Calculated properties

Compound  Space group  Case  lab value  Theory  Result
NbBaO3  P63/mmc  -  -  r²SCAN  energy width ΔE of the transparent range above the lowest plasmon resonance 0.00 eV; width of the photon-energy interval showing hyperbolic behaviour 0.17 eV; chroma √(a*² + b*²) 29; L* 31; a* (CIE 1976 L*a*b*) 28; CIELAB b* -7
Sn2GaNiCo2  Cmmm  -  -  r²SCAN  magnetic moment 0.00 μB per atom
ilmenite-type TiSnO3  R-3  -  highest zone-centre phonon = 706 cm⁻¹ (powder, 300 K, Raman)  HSE06+D3  frequency of the highest optical mode at Γ calculated with the HSE06 hybrid functional, neglecting LO–TO splitting 730 1/cm; HSE06 intensity of the strongest IR band as a share of the total IR intensity 34 %; IR intensity of the strongest mode (HSE06) 2679 km/mol per formula unit; total IR intensity per unit volume (HSE06) 106.43 km/mol per Å³
ZnBe2N2  I4/mmm  -  -  r2SCANh  high-frequency dielectric constant 4.76; frequency of the lowest Γ-point optical mode 168 1/cm; highest phonon frequency at Γ with the non-analytical term correction 1031 1/cm
CdHgTe2  P-4m2  -  -  r2SCAN+rVV10  calculated density 6.80 g/cc; E_hull (compound itself excluded from the hull) 5 meV atom⁻¹; cohesive energy 2.10 eV per atom
(22-1) Zn2HgTe3 surface  Cc  -  -  r²SCAN  surface energy γ 0.33 J m⁻²
Bi2Ca  Cmmm  -  Bi2Ca (Cmcm): volume = 30.82 Å³/atom (diffraction)  r2SCAN+rVV10  V/N 30.7 Å³/atom
SnGeTe2  Cm  temperature: 900, bands: hse06, carriers: electrons, doping: 19  -  phonons at Γ and the response to a field (r2SCAN)  static dielectric constant εs (AMSET input) 79.6; effective polar-mode energy Epo 17 meV